When ordered Mg₀.₅Zn₀.₅O (space group R-3m) is calculated with RPBE (remark: doubtful: it includes the strain energy of another functional's geometry), the structural energy difference relative to the Pmm2 form is 1.99 meV atom⁻¹.
We ran PBEsol on ordered Sn₀.₅Si₀.₅O₂ (space group P2₁/c) (at 8 GPa) and found that its lowest zone-centre optic mode frequency (negative when imaginary) is 137.7 cm-1, its mean electronic dielectric constant ε∞ is 3.980 and its orientationally averaged refractive index in the long-wavelength limit is 1.995.
We ran LDA on CuSnO₂ (space group P4mm) and found that its DOS near EF (about ±0.2 eV) is 0.375 states/eV per atom and its ⟨vF⟩ is 3.771 10⁵ m/s.
We ran r²SCAN on Li₂MgZrO₄ (space group I-4m2) (+1.6% axial strain in the [001] direction) (remark: without LO-TO splitting) and found that its highest phonon wavenumber at q = 0 (without LO–TO splitting) is 548 cm-1.
We ran PBEsol on AuScF4 (space group Cmmm) (at 1 GPa) and found that its mean atomic volume is 15.8 A^3/atom.
When cadmium telluride ((001) in-plane biaxial strain of +1.2%) is calculated with PBE+D3(BJ) (remark: without LO-TO splitting), the highest phonon wavenumber at q = 0 (without LO–TO splitting) is 145 cm-1. When unstrained CdTe (F-43m) is measured, the highest zone-centre phonon is 141 cm⁻¹ (Raman scattering).
We ran r²SCAN on Cd₆STe₅ (space group P-4m2) and found that its me* is 0.09 m0.
When Zr3GeO8 (space group Cm) is calculated with PBEsol, the heat of formation is -3.02 eV atom⁻¹.
We ran PBEsol on GaAl4P5 (space group Imm2) (at 1 GPa) and found that its static dielectric constant κ is 10.9.
When WC-type vanadium mononitride (space group P-6m2) (+1% axial strain in the [1-100] direction) is calculated with GFN1-xTB (tight binding) (remark: without LO-TO splitting), the highest phonon wavenumber at q = 0 (without LO–TO splitting) is 402 cm-1.
When MnFe₃Pt₂Co₂ (space group Pmmm) is calculated with PET-OMat-S (machine-learned potential), the bulk modulus B is 118 GPa.
When Ta3SiC4 (space group P-43m) is calculated with PET-OMAD-S (machine-learned potential), the lowest zone-centre optic mode frequency (negative when imaginary) is 128.5 cm-1.
When ordered Hf₀.₂₅Ti₀.₇₅Si (space group Pmmm) ((010) in-plane biaxial strain of +0.5%) is calculated with PBEsol, the unit cell dimension a is 3.679 Å, the unit-cell parameter b is 4.242 Å, the unit-cell edge length c is 7.646 Å, the mass per unit volume is 6.045 g/cm^3, the mean nearest-neighbour distance is 2.634 Å and the shortest Hf nearest-neighbour distance is 2.702 Å.
We ran GW (G0W0 from PBE) on ordered In₀.₂₅Al₀.₇₅As (space group P-4m2) (fixed GaAl₃As₄ cell) and found that its calculated band gap is 1.86 eV.
We ran r²SCAN on FePtPd₂ (space group Fm-3m) (at 2 GPa) and found that its mean atomic volume is 14.6 A^3/atom.
When In₆WO₁₂ (space group R-3) (under uniaxial strain of +1% in the [1-100] direction, other dimensions fixed) is calculated with PBEsol, the strain energy Es is 0.788 meV atom⁻¹ and the stress along the uniaxial loading direction (positive for tension) is 2.326 GPa.